Simulation summary

| Formula | Symmetry | Method | Volume [Å³/atom] | measured |
|---|---|---|---|---|
| GaAl3O6 | Cm | DFT (PBE) | 10.0 | - |
| 3R-molybdenum(IV) sulfide | R3m | optB88-vdW | 18.3 | volume 17.68 Å³/atom (diffraction) |